{"compound": "FeRh4Si2", "space_group": "Pnma", "method": "DFT-r2SCAN", "modulus of rigidity (G) [GPa]": 81, "Young's modulus E [GPa]": 216}
{"compound": "DyCu5Ga7", "space_group": "Imm2", "method": "DFT-r2SCAN", "modulus of rigidity (G) [GPa]": 59, "Young's modulus E [GPa]": 150}
{"compound": "Y2ZrN3", "space_group": "Immm", "method": "DFT-r2SCAN", "modulus of rigidity (G) [GPa]": 147, "Young's modulus E [GPa]": 354}
{"compound": "LaRhCu", "space_group": "Imma", "method": "DFT-r2SCAN", "modulus of rigidity (G) [GPa]": 26, "Young's modulus E [GPa]": 71}
{"compound": "Mg3VIn8Sn4As16", "space_group": "Cm", "method": "r²SCAN+rVV10", "modulus of rigidity (G) [GPa]": 23, "Young's modulus E [GPa]": 60}
{"compound": "Ca24Co5ScO36", "space_group": "P-3", "method": "r²SCAN+U", "modulus of rigidity (G) [GPa]": 63, "Young's modulus E [GPa]": 162}
{"compound": "SrMg2Sb2", "space_group": "P-3m1", "method": "DFT-r2SCAN", "modulus of rigidity (G) [GPa]": 29, "Young's modulus E [GPa]": 71}
{"compound": "Ti2Ta2In", "space_group": "I4/mmm", "method": "DFT-r2SCAN", "modulus of rigidity (G) [GPa]": 69, "Young's modulus E [GPa]": 177}
{"compound": "Hf4PdAg", "space_group": "P4/mmm", "method": "DFT-r2SCAN", "modulus of rigidity (G) [GPa]": 51, "Young's modulus E [GPa]": 134}
{"compound": "La3Zn11", "space_group": "Immm", "method": "r²SCAN+rVV10", "modulus of rigidity (G) [GPa]": 33, "Young's modulus E [GPa]": 87}
{"compound": "Ti2Pd9Sb", "space_group": "P4/mmm", "method": "DFT-r2SCAN", "modulus of rigidity (G) [GPa]": 73, "Young's modulus E [GPa]": 193}
{"compound": "Th2Cu2In", "space_group": "P4/mbm", "method": "DFT-r2SCAN", "modulus of rigidity (G) [GPa]": 28, "Young's modulus E [GPa]": 76}
{"compound": "Ba4ZrO6", "space_group": "R-3c", "method": "DFT-r2SCAN", "modulus of rigidity (G) [GPa]": 39, "Young's modulus E [GPa]": 101}
{"compound": "HfTiAl", "space_group": "P63/mmc", "method": "DFT-PBEsol", "modulus of rigidity (G) [GPa]": 56, "Young's modulus E [GPa]": 146}
{"compound": "cesium silver bismuth chloride double perovskite", "method": "r²SCAN+rVV10", "modulus of rigidity (G) [GPa]": 12, "Young's modulus E [GPa]": 32}
{"compound": "Cu11Sb3", "space_group": "Amm2", "method": "DFT-r2SCAN", "modulus of rigidity (G) [GPa]": 38, "Young's modulus E [GPa]": 102}
{"compound": "CoSi15N32", "space_group": "R-3", "method": "DFT-r2SCAN", "modulus of rigidity (G) [GPa]": 356, "Young's modulus E [GPa]": 797}
{"compound": "Pd6Ag3Te", "space_group": "P21/m", "method": "DFT-PBEsol", "modulus of rigidity (G) [GPa]": 43, "Young's modulus E [GPa]": 118}
{"compound": "Sc15In16VS48", "space_group": "P1", "method": "DFT (LDA)", "modulus of rigidity (G) [GPa]": 18, "Young's modulus E [GPa]": 46}
{"compound": "In2GeSe4", "space_group": "C2/m", "method": "DFT-r2SCAN", "modulus of rigidity (G) [GPa]": 23, "Young's modulus E [GPa]": 59}
{"compound": "Ca3Cu2Zn3", "space_group": "Cmcm", "method": "DFT-r2SCAN", "modulus of rigidity (G) [GPa]": 15, "Young's modulus E [GPa]": 41}
{"compound": "In3Se2S2", "space_group": "C2/m", "method": "DFT-r2SCAN", "modulus of rigidity (G) [GPa]": 14, "Young's modulus E [GPa]": 38}
{"compound": "CrGe2", "space_group": "P6222", "system": "ISPIN = 1", "method": "DFT-r2SCAN", "modulus of rigidity (G) [GPa]": 112, "Young's modulus E [GPa]": 272}
{"compound": "CuZr12Sn3O32", "space_group": "I-43m", "method": "DFT-r2SCAN", "modulus of rigidity (G) [GPa]": 47, "Young's modulus E [GPa]": 131}
{"compound": "Hf4CuN2", "space_group": "P63/mmc", "method": "DFT-r2SCAN", "modulus of rigidity (G) [GPa]": 88, "Young's modulus E [GPa]": 226}
{"compound": "Rb2Sn3O7", "space_group": "Pnma", "method": "DFT-r2SCAN", "modulus of rigidity (G) [GPa]": 46, "Young's modulus E [GPa]": 118}
{"compound": "CO2", "space_group": "R-3c", "method": "DFT-r2SCAN", "modulus of rigidity (G) [GPa]": 3, "Young's modulus E [GPa]": 7, "experiment": "CO2 (solid, Pa-3): Young's modulus 13.12 GPa (80 K)"}
{"compound": "Cs13Nb2In6As10", "space_group": "P-1", "method": "r²SCAN+rVV10", "modulus of rigidity (G) [GPa]": 9, "Young's modulus E [GPa]": 23}
{"compound": "delta-niobium nitride", "method": "DFT-r2SCAN", "modulus of rigidity (G) [GPa]": 131, "Young's modulus E [GPa]": 347, "experiment": "shear modulus 165 GPa (Voigt average of elastic constants measured by neutron scattering), Young's modulus 360 GPa (cubic, 298 K)"}
{"compound": "lithium gadolinium molybdate (LiGdMo2O8)", "space_group": "P2/c", "method": "DFT-r2SCAN", "modulus of rigidity (G) [GPa]": 34, "Young's modulus E [GPa]": 91}
{"compound": "ZrFe5Si3", "space_group": "P63/m", "method": "DFT-r2SCAN", "modulus of rigidity (G) [GPa]": 68, "Young's modulus E [GPa]": 178}
{"compound": "Sr2ScO3", "space_group": "Immm", "method": "DFT-r2SCAN", "modulus of rigidity (G) [GPa]": 73, "Young's modulus E [GPa]": 181}